Computed values

Crystal, Space group, Case, Method, Remark, Calculated band-gap energy [eV], experiment
GaTi4Se4S4, F-43m, -, r2SCAN meta-GGA, -, 0.08, -
ZrRh2SnSb2, P-4m2, -, HSE06 hybrid DFT, -, 0.00, -
Cu2WTe2Se2, Fmm2, -, HSE06 hybrid DFT, -, 1.26, -
LiCe2AlV4O16, C2/m, -, HSE06 hybrid DFT, -, 3.50, -
Be4ON2, R3m, -, HSE06 hybrid DFT, -, 5.79, -
ScHf4N5, R-3m, -, r2SCAN meta-GGA, -, 0.00, -
kesterite Cu2ZnGeTe4, -, -, HSE06 hybrid DFT, -, 0.55, -
LaY2Ni2CuSi5Se, Pmmn, -, r2SCAN meta-GGA, -, 0.00, -
CsAg2VSe3S, C2, -, G0W0 with spin-orbit coupling, -, 1.64, -
MgSi8As10, C2/m, -, HSE06 hybrid DFT, -, 0.46, -
Tl4Al2SiTe2S5, P-1, -, r2SCAN meta-GGA, -, 1.54, -
AuVO4, C2/c, -, HSE06 hybrid DFT, -, 3.09, -
Ba2LuH3O2, Cccm, -, DD-r2SCANH with spin-orbit coupling, -, 5.01, -
BeGeN2, Pna2_1, -, HSE06 hybrid DFT, -, 5.10, "BeGeN2 (Pmc21): band gap 4.9 eV (powder, diffuse reflectance)"
CaLu2ZrTe6, Fdd2, -, r2SCAN+rVV10, -, 0.50, -
TlGaTi4O10, I4/m, -, HSE06 hybrid DFT, -, 3.61, -
ZrTi3Si2, Fmm2, -, r2SCAN meta-GGA, -, 0.00, -
Na2YIO6, P21/c, -, r2SCAN meta-GGA, -, 3.54, -
Sc4Ag2GaAl, P4/mmm, -, r2SCAN meta-GGA, -, 0.00, -
Sr5TaSbN4, P4/nmm, -, HSE06 hybrid DFT, -, 1.97, -
PrCuO2, R-3m, -, r2SCAN meta-GGA, 4f levels left out, 2.58, -
K2MgP2S6, P2_1/c, -, r2SCAN+rVV10, -, 3.48, -
MgZnTeSe, R3m, -, HSE06 hybrid DFT, -, 2.10, -
Sm3Cu3Sb4, I-43d, -, HSE06 hybrid DFT, 4f levels left out, 0.50, -
Ba23SrBi15O60(NO4), R3m, -, HSE06 hybrid DFT, -, 2.10, -
zincblende boron monophosphide, -, -, evGW0, -, 2.22, band gap 2.0 eV (298 K)
RbIn(CO3)(OH)2, Cmcm, -, HSE06 hybrid DFT, -, 5.25, -
Ag2BeGa2O5, R3m, -, r2SCAN meta-GGA, -, 1.45, -
CaNdAlO4, Cmmm, start: r²SCAN, GW (G0W0@r2SCAN), 4f levels left out, 5.73, -
HgIr2S5, C2/m, -, G0W0 with spin-orbit coupling, -, 0.76, -
YIrO4, P2_1/c, -, HSE06 hybrid DFT, -, 1.19, -
SrLaPSe, P4/mmm, -, HSE06 hybrid DFT, -, 0.65, -